According to DFT-r2SCAN, sodium lead antimonide (Na5Pb3Sb) (P6_3/mcm) has a width of the hyperbolic energy window of 0.00 eV, a C* (CIE L*C*h) of 1, a CIELAB L* of 90, a colour coordinate a* of -1, a CIE b* of 0.00 and a smallest principal value of ħω_p of 2.63 eV. According to DFT-r2SCAN, LiF (Cmc21) has a cell volume per atom of 10.0 Å3/atom. Measurements on LiF (Fm-3m) find a volume of 8.17 Å³/atom (diffraction). At the DFT-r2SCAN level, intermetallic Ca2Pt2Cd (Immm) shows a width of the hyperbolic energy window of 0.00 eV, a C* (CIE L*C*h) of 4, a CIELAB L* of 73, a colour coordinate a* of -3, a CIE b* of 3 and a smallest principal value of ħω_p of 4.22 eV. According to r2SCAN+rVV10, HfP2S7 (C2) has a cell volume per atom of 26.2 Å3/atom. According to DFT-r2SCAN, BaBe2Si2O7 (Pmn2_1) has a formation enthalpy of -3.16 eV atom⁻¹. According to r2SCAN+U, lithium aluminum molybdate (LiAlMo2O8) (R-3) has a density of 2.30 g/cc and a decomposition energy (negative if stable) of 67 meV/atom. Experiment gives LiAlMo2O8 (P-1) a density of 3.81 g/cm³ (single crystal, X-ray density, X-ray diffraction). At the r2SCAN+D4 level, yttrium selenide fluoride (YSeF) (Cmcm) shows a net spin moment of 0.00 μB/atom. According to DFT-r2SCAN, potassium iridium arsenide (KIr2As2) (I4/mmm) has a wavenumber of the lowest optical phonon at the Γ point of 98 cm-1 and a highest zone-centre vibrational wavenumber excluding the longitudinal-optical (LO) shift of 261 cm-1. According to DFT-r2SCAN, niobyl phosphate (NbPO5) (P2/m) has a formation enthalpy of -2.65 eV atom⁻¹. At the DFT-PBE level, thorium platinum antimonide (ThPtSb) (P4/nmm) shows a theoretical band gap Eg of 0.00 eV. At the r2SCAN+rVV10 level, CaCl2 (Fm-3m) shows a wavenumber of the softest optical phonon of 166 cm-1 and a spectral width with ε′ < 0 between 30 and 330 cm⁻¹ of 119 cm-1. At the DFT-r2SCAN level, LiVMoO6 (R3) shows a density of 4.20 g/cc, a decomposition energy (negative if stable) of 41 meV/atom and an atomisation energy per atom of 5.50 eV atom⁻¹. According to r2SCAN+rVV10, InSe (C2/m) has a cell volume per atom of 29.2 Å3/atom. At the DFT-r2SCAN level, intermetallic LiNbPd2 (Fm-3m) shows a net spin moment of 0.00 μB/atom. According to a calculation of masses (PBEsol's bands fitted to HSE06's, with spin-orbit coupling), indium monoiodide (InI) (P6_3/mmc) (carriers: electrons) has a minimum vertical separation between the two lowest conduction bands near the CBM (HSE06) of 1.38 eV and a HSE06-calculated limited DOS effective mass of electrons of 0.54 m0. According to anisotropic Eliashberg theory in PBEsol, Na2PdH5 (P4/mmm) has a critical temperature within the anisotropic Migdal–Eliashberg formalism of 0.0 K. At the r2SCAN, of the electrons alone, at long wavelengths level, ZrTi(CN2)N2 (P3m1) shows a double refraction of 0.253 and a n of 2.750. According to r2SCAN+rVV10, palladium tantalum sulfide (PdTa2S6) (C2/m) has a density of 6.25 g/cc, a decomposition energy (negative if stable) of -29 meV/atom, an atomisation energy per atom of 5.38 eV atom⁻¹ and a N(EF) of 0.07 per eV per atom. At the DFT-r2SCAN level, intermetallic CeLuCo4 (F-43m) shows a net spin moment of 0.51 μB/atom. At the DFT-r2SCAN level, CdSnF4 (Aem2) shows a cell volume per atom of 15.1 Å3/atom. At the r2SCAN, of the electrons alone, at long wavelengths level, yttrium metaborate (YB3O6) (Ibam) shows a double refraction of 0.041 and a n of 1.752. At the r2SCAN+rVV10 level, Cs2MgCdCl6 (P-3m1) shows a net spin moment of 0.00 μB/atom. At the DFT-r2SCAN level, BCN (Amm2) shows a net spin moment of 0.00 μB/atom. According to PBEsol, fully quasi-harmonic, YSiB (P-6m2) has a mean linear thermal expansion coefficient at 300 K (full QHA, PBEsol) of 8.4 ppm/°C. At the DFT-HSE06 level, sodium beryllium hydride (NaBeH3) (P2_12_12_1) shows a formation enthalpy of -0.23 eV atom⁻¹. At the linear response in PBEsol level, strontium gallium nitride (SrGaN) (P4/nmm) shows a λep of 0.35. At the DFT-r2SCAN level, lithium silicofluoride (Li2SiF6) (P321) shows a density of 2.99 g/cc and a decomposition energy (negative if stable) of -78 meV/atom. In experiments on it, the density is 2.8 g/cm³ (hexagonal). At the DFT-r2SCAN level, tolovkite (IrSbS) (temperature: 300) shows a relative weight of four-phonon processes in the scattering of heat-conducting phonons at 300 K (r2SCAN Boltzmann transport) of 3 % and a phonon mean free path at 50% cumulative lattice thermal conductivity at 300 K (BTE, r2SCAN) of 134.9 nm. According to DFT-PBEsol, thorium nitride chloride (ThNCl) (P4/nmm) (temperature: 300) has a relative contribution of four-phonon processes to the scattering of heat-carrying modes at 300 K, from the Boltzmann transport equation with the PBEsol functional of 11 % and a phonon mean free path at 50% cumulative lattice thermal conductivity at 300 K (BTE, PBEsol) of 15.1 nm. According to r2SCAN+rVV10, chromous bromide (CrBr2) (C2/m) has a maximum local magnetic moment of 3.52 Bohr magnetons, a magnetization of 0.00 T and an energy advantage of parallel spin alignment over the best alternative arrangement of -18 meV per magnetic atom. At the DFT-r2SCAN level, sodium beryllium titanium sulfide (Na2BeTiS4) (I-4) shows a density of 2.17 g/cc, a decomposition energy (negative if stable) of 87 meV/atom and an atomisation energy per atom of 4.15 eV atom⁻¹. At the DFT-r2SCAN level, MnMoN2 (R3m) shows a formation enthalpy of -0.64 eV atom⁻¹.